| crystal | space group | case | theory | remark | result | experiment |
|---|---|---|---|---|---|---|
| Sc2RuIr | Fm-3m | - | DFT (r2SCAN) | - | modulus of elasticity in shear 79 GPa; E-modulus 204 GPa | - |
| Cu2CdSnTe3Se (100) surface | Cm | - | r2SCAN+rVV10 | may be polar | surface energy σ 0.50 J/m^2 | - |
| Hf2Pt3 | Cmcm | - | r2SCAN+rVV10 | - | magnetization M 0.00 Bohr magnetons per atom | - |
| Cs2Cu2ZrS4 | C222 | - | hybrid DFT (HSE06) | - | computed E_gap 3.02 eV | - |
| Ba2ScO4 | I4/mmm | - | r2SCAN, from the optical spectrum | - | plasma frequency ω_p of the free electrons 1.43 eV | - |
| CuGa3As2Te2 | C2 | temperature: 600, bands: hse06, carriers: electrons, doping: 19 | AMSET without the carriers' screening of phonons (r2SCAN's bands fitted to HSE06's, with spin-orbit coupling) | - | ratio of POP to total scattering rate for electrons in the pristine crystal at T = 600 K 86 %; inverse electron lifetime due to polar phonons in the impurity-free crystal at 600 K 17.3 per ps; AMSET n-type conductivity at 600 K for n = 10¹⁹ cm⁻³ 561 S/cm; AMSET-predicted Seebeck coefficient α at 600 K for 10¹⁹ cm⁻³ electron doping -219 μV/K | - |
| TlTi3Te6 | P-3m1 | - | DFT (r2SCAN) | - | V/N 28.7 Å3/atom | - |
| Mg2Cd3TeS4 | Cmc21 | - | DFT (r2SCAN) | - | modulus of elasticity in shear 18 GPa; E-modulus 48 GPa | - |
| ZnTe | P63mc | - | DFT (r2SCAN) | - | density 5.61 g/cm3; energy relative to competing phases -401 meV/atom; cohesive energy 2.43 eV per atom | ZnTe (F-43m): density 5.636 g/cm³ (300 K), cohesive energy 104.6 kcal/mol (atomization energy per formula unit) |
| BaCo2(AsO4)2 | P-3 | - | r2SCAN+U | - | formation energy -1.81 eV per atom | - |
| Sr3In4Al2 | Cm | - | DFT (r2SCAN) | - | density 5.07 g/cm3; energy relative to competing phases 20 meV/atom; cohesive energy 2.96 eV per atom; DOS(E_F) 0.26 per eV per atom | - |
| Sr2LaSbO6 | P21/c | - | hybrid DFT (HSE06) | - | computed E_gap 5.59 eV | - |
| Mg3HgTe4 | I-42m | - | DFT (r2SCAN) | - | formation energy -0.84 eV per atom | - |
| CoTi3S6 | R-3 | - | DFT (r2SCAN) | - | V/N 17.2 Å3/atom | - |
| VMo2Re | Immm | - | r2SCAN, from the optical spectrum | - | plasma frequency ω_p of the free electrons 7.16 eV | - |
| As2Te3 | Pnma | - | HSE06+D3 | - | computed smallest direct band-gap energy E_g,dir 0.66 eV; density 6.53 g/cm3; energy relative to competing phases 61 meV/atom | As2Te3 (monoclinic, C2/m): band gap 1.0 eV (0 K), density 6.25 g/cm³ |
| Hg3SeS2 | Cc | temperature: 300 | Boltzmann equation in the hybrid HSE06 | - | mean ratio of phonon linewidth to phonon frequency at 300 K from the Boltzmann equation with HSE06 force constants 7.09 % | - |
| ErGeH | Cmcm | - | Boltzmann equation in r2SCAN+rVV10 | - | relative coherence contribution to the lattice thermal conductivity at 300 K (BTE, r2SCAN) 0.64 %; mean phonon Γ/ω at 300 K (r2SCAN BTE) 1.15 % | - |
| Ca2Co4Ge3P | P4mm | - | r2SCAN, with independent particles | - | 365 nm k value of the film 2.34; n_film(365 nm) 2.46 | - |
| Fe3Mo5N8 | C2/m | - | DFT (r2SCAN) | - | K_0 280 GPa | - |
| Ta4CN (01-11) surface | P-3m1 | - | DFT (r2SCAN) | - | work function φ 4.39 eV | - |
| SrY2S4 | Pnma | - | DFT (r2SCAN) | - | formation energy -2.47 eV per atom | - |
| SiSeS | P21/c | - | r2SCAN+rVV10 | - | lattice thermal conductivity κ_a at 300 K from r2SCAN BTE calculations 1.44 W/m·K; lattice thermal conductivity along the b axis at 300 K (BTE, r2SCAN) 3.62 W/m·K; c-axis lattice thermal conductivity at 300 K from the Boltzmann transport equation with r2SCAN 6.88 W/m·K; phonon mean-free-path at a normalised accumulated thermal conductivity of 0.5 at 300 K (Peierls–Boltzmann equation, r²SCAN) 32.4 nm; mean κ_lat at 300 K with no phonon–isotope scattering (r2SCAN phonon BTE) 4.07 W/m·K; 4ph scattering rate Γ_4ph normalised by the total rate for heat-carrying modes at 300 K (BTE with r2SCAN force constants) 10.1 % | - |
| rhombohedral Bi2Te3 | R-3m | - | r2SCAN+D4 | - | computed E_gap 0.76 eV | band gap 0.15 eV (300 K, optical absorption edge) |
| BaHoAgSe3 | Cmcm | temperature: 300, carriers: holes, doping: 19 | r2SCAN's bands with HSE06's correction to the gap (with spin-orbit coupling) | 4f levels left out | computed fundamental gap including spin–orbit effects 1.93 eV | - |
| Sr3Ge2As4 | P21/c | - | r2SCAN+rVV10 | - | ε(0) 15.9 | - |
| Al2CS | P-3m1 | - | hybrid DFT (HSE06) | - | computed E_gap 3.40 eV | - |
| MgBe2Se3 | Cmc21 | - | HSEsol | - | magnetization M 0.00 Bohr magnetons per atom | - |
| LaCO | C2/m | - | hybrid DFT (HSE06) | - | computed smallest direct band-gap energy E_g,dir 4.42 eV; computed fundamental gap including spin–orbit effects 4.42 eV | - |
| KAu5 | P6/mmm | - | DFT (r2SCAN) | - | magnetization M 0.00 Bohr magnetons per atom | - |
| RbIn3S5 (101) surface | P2/m | - | DFT (r2SCAN) | - | surface energy σ 0.30 J/m^2 | - |
| CaMg2Bi2 | P-3m1 | - | Boltzmann equation in r2SCAN | - | relative coherence contribution to the lattice thermal conductivity at 300 K (BTE, r2SCAN) 1.10 %; lattice thermal conductivity anisotropy ratio κ_max/κ_min at 300 K (BTE, r2SCAN) 1.05; lattice thermal conductivity along the least conductive direction at 300 K (BTE, r2SCAN) 4.67 W/m·K; mode-averaged phonon linewidth normalized by frequency at 300 K with the r2SCAN meta-GGA 1.5 %; average κ_L at 300 K (BTE, r2SCAN) 4.75 W/m·K | thermal conductivity 2.91 W/(m K) (polycrystal, 295 K, less the electrons' part, measured total less Wiedemann-Franz electronic part) |